First-principles data

compound, space group, lab value, method, result
Cr3GeC, No. 63, -, DFT (r2SCAN), bulk modulus 140 GPa
Ag2BeSnTe4, No. 82, -, DD-r2SCANH with spin-orbit coupling, calculated E_gap 0.90 eV
BiNiO3 (bismuth nickelate), No. 2, "ordered moment = 1.76 μB (for Ni, 5 K, neutron powder diffraction)", r2SCAN+U, maximum local magnetic moment 1.66 μB; saturation magnetisation μ_0M_s 0.00 T; energy change from FM to the most stable non-FM ordering -57 meV per magnetic atom
Y2RhSi, No. 38, -, DFT (r2SCAN), bulk modulus 90 GPa
Sr8Y3Cu8BeNb4O32, P1, -, r2SCAN+U, ρ 5.73 g cm⁻³; decomposition energy (negative if stable) 56 meV atom⁻¹
PbMgF6, No. 148, -, hybrid DFT (HSE06), calculated smallest valence-to-conduction band separation at the same k-point 5.49 eV; calculated band-gap energy (incl. SOC) 5.44 eV
Mg4In5Ga, No. 2, -, r2SCAN+rVV10, ρ 5.53 g cm⁻³; decomposition energy (negative if stable) 36 meV atom⁻¹; cohesive energy E_c 2.44 eV/atom; DOS at the Fermi level 0.36 per eV per atom
Fe4Co, I4/mmm, -, r2SCAN+rVV10, shear modulus 98 GPa; modulus of elasticity 252 GPa